First-principles data

Crystal	Space group	System	Functional	Computed minimum vertical band gap [eV]	experimental value
ZrTi<sub>2</sub>O<sub>6</sub>	C222	-	PBE0	6.140	-
Ga<sub>3</sub>AlN<sub>4</sub>	R-3m	-	rVV10	1.276	Ga3AlN4 (alloy, P63mc): band gap 3.95 eV (film, 106 nm, 300 K, spectroscopic ellipsometry)
CdMg<sub>3</sub>S<sub>2</sub>Se<sub>2</sub>	Cmm2	(001)-plane biaxial strain: +1.5%, cell clamped out of plane	DFT (PBEsol)	2.018	-
Li<sub>2</sub>TaSbO<sub>6</sub>	R-3	-	HSE06@PBE	5.050	-